DFT-LDA run on Sr2SnI6 (R-3m, #166) finished: volume = 40.5 Å³ per atom
EAM (force field) run on half-Heusler TiNiPb (F-43m, #216) finished: volume = 22.1 Å³ per atom
MACE-MPA-0 (machine-learned potential) run on Mg2LaSmCu4 (P-6m2, #187), ε_[0001] = -1%, uniaxial finished: volume = 20.5 Å³ per atom
HSE06 hybrid DFT run on Ti2ZrRuN4 (P-6m2, #187) finished: volume = 10.3 Å³ per atom
HSE06 hybrid DFT run on MgGa2SnN4 (Pmm2, #25), ε_[010] = -3.6%, uniaxial finished: volume = 12.4 Å³ per atom
DFT (PBEsol) run on FeSbO4 (I41md, #109), (001) plane strained biaxially by +2.4% finished: volume = 11.4 Å³ per atom
optB88-vdW run on AgBiS (P1, #1) finished: volume = 27.1 Å³ per atom
rev-vdW-DF2 run on Hf3NbO8 (P-4m2, #115), (001) plane strained biaxially by -2.25% finished: volume = 10.5 Å³ per atom
r2SCAN meta-GGA run on TaRh3 (I4/mmm, #139) finished: volume = 14.5 Å³ per atom [lab value: TaRh3 (Pm-3m): volume 14.38 Å³/atom (diffraction)]
MACE-MPA-0 (machine-learned potential) run on ZnSnSb2 (I-42d, #122), (110) plane strained biaxially by -1% finished: volume = 31.8 Å³ per atom
r2SCAN meta-GGA run on Cu7Si2 (P-3m1, #164) finished: volume = 11.8 Å³ per atom
r2SCAN+rVV10 run on C4Cl6Ge2O4Ru (P21/c, #14), pressure: 3 GPa finished: volume = 18.2 Å³ per atom [lab value: C4Cl6Ge2O4Ru (P21/c) at ambient pressure: volume 22.58 Å³/atom (diffraction)]
r2SCAN meta-GGA run on WCo4NiSi9 (R3m, #160), ε_[1-100] = -2.4%, uniaxial finished: volume = 12.8 Å³ per atom
r2SCAN meta-GGA run on In5GaAlP7 (R3m, #160), (0001) plane strained biaxially by -1.2% finished: volume = 23.7 Å³ per atom
DFT (PBEsol) run on Ag7Ni (C2/m, #12) finished: volume = 15.9 Å³ per atom
PET-MAD-S 1.6 (machine-learned potential) run on ZnAl2GeN4 (I-42m, #121) finished: volume = 10.9 Å³ per atom
rVV10 run on CO2 (Cmce, #64) finished: volume = 14.0 Å³ per atom [lab value: CO2 (Pa-3): volume 14.82 Å³/atom (150 K, diffraction)]
DFT (PBEsol) run on TiSn2O6 (P-31c, #163) finished: volume = 11.4 Å³ per atom
PET-OMat-S (machine-learned potential) run on CdZnSnSe4 (I-4, #82) finished: volume = 28.5 Å³ per atom
rev-vdW-DF2 run on Ge3S2Te4 (P3m1, #156), (0001) plane strained biaxially by +1% finished: volume = 25.2 Å³ per atom
MACE-MPA-0 (machine-learned potential) run on Cd7BeS6Se2 (P3m1), +1% biaxial strain in the (11-20) plane finished: volume = 25.8 Å³ per atom
DFT-LDA run on TaNbO5 (Pm, #6), (001) plane strained biaxially by +2.4% finished: volume = 14.0 Å³ per atom
r2SCAN meta-GGA run on Cs2CuSnTeSe3 (Cm, #8) finished: volume = 34.2 Å³ per atom
HISS run on Ba3Cd2P4 (C2/m, #12) finished: volume = 26.1 Å³ per atom
DFT (PBEsol) run on Ir7Sn (Fm-3m, #225), ε_[110] = +0.8%, uniaxial finished: volume = 14.7 Å³ per atom
DFT (PBEsol) run on Mn4PdPt (Amm2, #38) (remark: doubtful) finished: volume = 12.6 Å³ per atom
r2SCAN+D4 run on C8H8N2O2 (C2/c) finished: volume = 8.9 Å³ per atom [lab value: volume 9.38 Å³/atom (133 K, diffraction)]
DFT (PBEsol) run on Ru2As3P (Pm, #6), (001) plane strained biaxially by -2.4% finished: volume = 15.4 Å³ per atom
r2SCAN meta-GGA run on double perovskite Ba2MgUO6 finished: volume = 14.7 Å³ per atom
MACE-MPA-0 (machine-learned potential) run on Pb2Sn2SeS3 (Cmmm, #65), ε_[001] = +1%, uniaxial finished: volume = 27.0 Å³ per atom
DFT (PBEsol) run on Cd5BeS3Se3 (P3m1, #156) finished: volume = 24.7 Å³ per atom
PET-OMat-S (machine-learned potential) run on Sc5Ni (C2/m, #12), pressure: 8 GPa finished: volume = 19.3 Å³ per atom